hexagonal Rh3Ni (#194); PET-OMat-S (machine-learned potential); polycrystalline shear modulus in the Voigt-Reuss-Hill approximation 86.07 GPa; Hill Young's modulus EH 229.0 GPa; elastic stiffness coefficient c11 363.3 GPa; elastic stiffness coefficient c12 153.0 GPa; elastic stiffness coefficient c13 151.7 GPa; elastic stiffness coefficient c33 382.1 GPa
orthorhombic CsNaMgPb (#40), +1.5% strain applied along the [001] axis; DFT (r2SCAN); a-axis length 6.693 Å; cell length b 9.046 Å; c lattice constant 11.15 Å; crystallographic density Dx 3.812 g/cm^3; avg. NN distance rNN 3.259 Å; minimum first-shell distance around Pb 2.832 Å
MgCu4In (F-43m); DFT-PBEsol; mean density of states in a window of roughly ±0.2 eV centred on EF 0.453 states/eV per atom
orthorhombic Ca3GeO (#74), +1.5% strain applied along the [010] axis; DFT-PBEsol; calculated band gap 0.0 eV [experimental value: unstrained Ca3GeO (Imma): band gap = 0.8 eV (powder, diffuse reflectance)]
monoclinic C4H6O (#15); r2SCAN+D3(BJ); formation enthalpy -0.2 eV per atom
Mg2ZnHgSe4 (Cm), -1% uniaxial strain along [100]; DFT (r2SCAN); calculated Eg^dir 1.540 eV
K2HgSnSe4 (I-42m); DFT (r2SCAN); cell volume per atom 29 Å³ per atom [experimental value: volume = 28.27 Å³/atom (diffraction)]
hexagonal CaZnPH (#186); hybrid DFT (HSE06) (remark: doubtful: it includes the strain energy of another functional's geometry); formation enthalpy -0.8 eV per atom
Nb2Mo5 (C2/m); r2SCAN+SOC; mean density of states in a window of roughly ±0.2 eV centred on EF 0.494 states/eV per atom
orthorhombic Co2Pt6Ni (#69); DFT (r2SCAN); net magnetic moment μ 0.8 μB per atom
LaTaN2O (Fmmm), started as C2/m; hybrid DFT (HSE06); formation enthalpy -2.1 eV per atom
hexagonal NbSiC2 (#186); DFT (r2SCAN); crystallographic density Dx 4.886 g/cm^3; avg. NN distance rNN 1.959 Å; a-axis length 3.219 Å; c lattice constant 10.98 Å; average Nb-site bond length (4 nearest neighbors) 2.083 Å
Sc4N2Te3 (Pnma), +3% uniaxial strain along [100], other dimensions held; DFT (r2SCAN); calculated band gap 1.2 eV
C6H7FO3 (P1); RPA@r2SCAN; formation enthalpy -0.4 eV per atom
orthorhombic CuPAsN (#24); hybrid DFT (HSE06); calculated band gap 0.0 eV
monoclinic TaNbC2 (#12); DFT (r2SCAN); a-axis length 10.49 Å; cell length b 3.167 Å; c lattice constant 8.938 Å; crystallographic density Dx 11.04 g/cm^3; avg. NN distance rNN 2.218 Å; angle β between the conventional lattice vectors a and c 115.2 deg